First-principles data

[r2SCAN+rVV10] GaSn2Br5 [I4/mcm], (101) surface: surface energy γ = 0.21 J/m²
[r2SCAN+U] MgFeRhO4 [Imma]: net magnetization = 0.00 μ_B/atom [measured: MgFeRhO4 (spinel, Fd-3m): saturation moment per atom 0.109 μB (polycrystal)]
[r2SCAN meta-GGA] In3AlS6 [I41/amd]: net magnetization = 0.00 μ_B/atom
[r2SCAN+U+rVV10] KNaTiCl6 [P21]: heat of formation = -1.96 eV atom⁻¹
[r2SCAN+rVV10] PtSb2Te5 [R-3m]: shear modulus = 22 GPa, modulus of elasticity in tension = 54 GPa
[r2SCAN meta-GGA] Ca4MgNi3H12 [Im-3m], (111) surface, no spin: surface energy γ = 0.63 J/m²
[r2SCAN meta-GGA] In3O2 [R-3m]: crystal density = 6.94 g cm⁻³, cohesive energy per atom = 3.77 eV atom⁻¹, density of states at the Fermi level = 0.18 per eV per atom
[Boltzmann equation in r2SCAN] delafossite CuGaO2, temperature: 300: r2SCAN BTE lattice thermal conductivity at 300 K, averaged over x, y and z = 29.63 W/m·K, lattice thermal conductivity along the least conductive direction at 300 K (r2SCAN) = 23.0 W/m·K, highest-to-lowest directional ratio of lattice thermal conductivity κl at 300 K obtained by solving the BTE with r2SCAN force constants = 1.86, r2SCAN Boltzmann-equation mean phonon linewidth relative to frequency at 300 K = 1.65 %, fraction of the phonon thermal conductivity carried by interband tunneling at 300 K (r2SCAN BTE) = 0.48 %
[r2SCAN meta-GGA] BeZrN2 [P3m1], (11-20) surface: surface energy γ = 1.38 J/m²
[HSE06 hybrid DFT] LiAgTiO3 [R3c]: net magnetization = 0.00 μ_B/atom
[HSE06 hybrid DFT] LaSbS4 [I41/a]: calculated direct band gap = 1.69 eV, crystal density = 4.28 g cm⁻³, energy relative to the most stable decomposition products = 136 meV atom⁻¹
[r2SCAN meta-GGA] FeNi6Zn [Fm-3m]: average volume per atom = 10.9 Å³/atom
[r2SCAN meta-GGA] Pb3Bi2Te6 [C2/m], (110) surface: surface energy γ = 0.18 J/m²
[HSE06 hybrid DFT] pseudobrookite-type Ga2TiO5: net magnetization = 0.00 μ_B/atom
[phonons alone in r2SCAN, at 300 K] Y2FeCo3Si4 [C222]: r2SCAN electron mean free path at 300 K = 12.3 nm
[r2SCAN+rVV10] rock salt ScS: average volume per atom = 17.5 Å³/atom [measured: volume 17.23 Å³/atom (diffraction)]
[r2SCAN meta-GGA] Cs2HgCd2Te3S [C2], non-spin-polarized: cohesive energy per atom = 2.34 eV atom⁻¹
[Eliashberg theory (on r2SCAN's linear response, with PBEsol's spin-orbit correction)] Ra3Bi4O12 [P4/mmm], spin-orbit: if heavy: Tc (isotropic Migdal–Eliashberg) = 5.1 K, anisotropic Eliashberg Tc (r2SCAN, with any spin-orbit correction) = 5.0 K, electron-phonon coupling strength = 0.57, r2SCAN logarithmically averaged phonon energy ħω_log, with the spin-orbit coupling correction if any = 36.9 meV, r2SCAN electronic specific heat coefficient γ, including any spin-orbit correction = 6.03 mJ/(mol K²), r2SCAN London penetration depth λL in the clean limit, including any SOC correction = 78 nm
[r2SCAN, from the Fermi surface] Cu5Al9TiS20 [C2/m]: average plasma frequency = 2.05 eV
[HSE06 with independent particles] In3MoF6 [Fm-3m], wavelength: 193: linear absorption coefficient at a wavelength of 193 nm from HSE06 hybrid-functional bands = 77.76 per μm, HSE06 high-frequency dielectric constant in the independent-particle approximation = 3.98
[r2SCAN+rVV10] BeFeF4 [Cmcm], (112) surface: ionization potential (IP) = 4.58 eV
[r2SCAN linear response] FeCo2Ni3Pt3 [C2], transition: Curie: mean-field Curie temperature from linear-response theory = 1398 K, θCW (linear response) = 1361 K, magnon band width W_mag (linear-response method) = 310 meV, spin-wave stiffness D from linear response = 686 meV Å²
[r2SCAN meta-GGA] AgGaGeSiAs4 [I-4]: calculated direct band gap = 0.25 eV
[r2SCAN meta-GGA] SrB3C3 [Pm-3n]: heat of formation = 0.03 eV atom⁻¹